Computed values

formula; symmetry; system; functional; remark; result; experiment
Li2CdSnS4; I-42m; biaxially strained by +3% in the (001) plane, cell otherwise fixed; DFT (PBEsol); -; "lowest zone-center optical phonon frequency (negative if imaginary) 71.25 cm^-1; mean electronic dielectric constant ε∞ 5.258; polarization-averaged long-wavelength refractive index 2.293; refractive index difference ne − no -0.127"; -
Au2Al2SeS3; P1; -; DFT (r2SCAN); -; ΔEf -0.8 eV/atom; -
cadmium oxide; R3m; -; DFT (r2SCAN); -; lowest zone-center optical phonon frequency (negative if imaginary) 33.51 cm^-1; -
CdGa4P4Se; R3m; -1% axial strain in the [0001] direction; DFT (r2SCAN); -; mean atomic volume 22 Å³/atom; -
tetradymite-type Hf2PTe2; -; -; HSE06+D3(BJ); -; mean atomic volume 23 Å³/atom; -
CdNbCu4; F-43m; -; DFT (PBEsol); -; lowest zone-center optical phonon frequency (negative if imaginary) 96.09 cm^-1; -
InGa3PAs3; R3m; +1% axial strain in the [1-100] direction; CHGNet 0.3.0 (machine-learned potential); -; "E(ε) − E(0) 0.223 meV/atom; uniaxial stress σ (positive in tension) 0.304 GPa"; -
TiTa; Imma; -; hybrid DFT (HSE06); -; computed band gap 0.0 eV; -
Rb2TeBr4I2; I4/m; -; DFT (r2SCAN); -; mean atomic volume 39 Å³/atom; -
SrRuSn3; I4mm; -; rev-vdW-DF2; doubtful: it includes the strain energy of another functional's geometry; ΔEf -0.3 eV/atom; -
calcium hexafluorozirconate; Fm-3m; in the CaTiF6 lattice; DFT (r2SCAN); -; computed direct gap Eg,dir 8.063 eV; -
hafnium germanate; Cmmm; (001) in-plane biaxial strain of +3%; DFT (r2SCAN); -; "longest O–neighbour distance in the first coordination sphere 2.162 Å; strain perpendicular to the (001) plane -1.670 %"; -
potassium hexafluoroniobate; Fm-3m; -; DFT (PBEsol); -; mean atomic volume 23 Å³/atom; KNbF6 (P-4c2): volume 16.85 Å³/atom (diffraction)
In2AlBSb4; Amm2; -; SCAN; -; density of states within about 0.2 eV of the Fermi energy 0.051 states/eV per atom; -
ScPdCoGa; F-43m; -; SevenNet-0 (machine-learned potential); not the ground state; lowest zone-center optical phonon frequency (negative if imaginary) 81.17 cm^-1; -
tantalum; Im-3m; ε = +2% along [001], all other strain components zero; DFT (PBEsol); -; room-temperature resistivity 14 μΩ·cm; unstrained Ta (bcc, Im-3m): resistivity 12.4 μΩ cm (291 K)
NiAu2CuSn2; Immm; ε = +2.25% along [001], all other strain components zero; WC; -; density of states within about 0.2 eV of the Fermi energy 0.447 states/eV per atom; -
As2Sb2S3; R-3m; -; rVV10; -; "crystal density 4.773 g/cc; average distance from each atom to its closest neighbor 2.706 Å; cell length a 3.915 Å; cell length c 38.48 Å; average of the 6 shortest interatomic distances from the As site 2.694 Å"; -
WC-type molybdenum phosphide; -; (11-20) in-plane biaxial strain of +3%; HSE03; -; computed band gap 0.0 eV; unstrained MoP (P-6m2): band gap 0 eV (a metal, no gap)
α-cobalt; P63/mmc; -; HISS; doubtful: it relaxed to a cell whose proportions differ from the given one's by over 8%; magnetic moment 2.0 Bohr magnetons per atom; saturation moment per atom 1.73 μB (bulk value)
InGaSb2; I-42d; -; PET-MAD-S 1.6 (machine-learned potential); -; mean atomic volume 32 Å³/atom; -
Ti5Ir3; P4/mmm; -; r2SCAN+rVV10; -; computed band gap 0.0 eV; -
BaSrPtI; P21/m; -; MACE-MPA-0 (machine-learned potential); without LO-TO splitting; highest optical phonon frequency at Γ 112 cm^-1; -
Ti2RuAgAl2; P-6m2; -; DFT (r2SCAN); -; out-of-plane (c-axis) ρλ product 11.47 10⁻¹⁶ Ω m²; -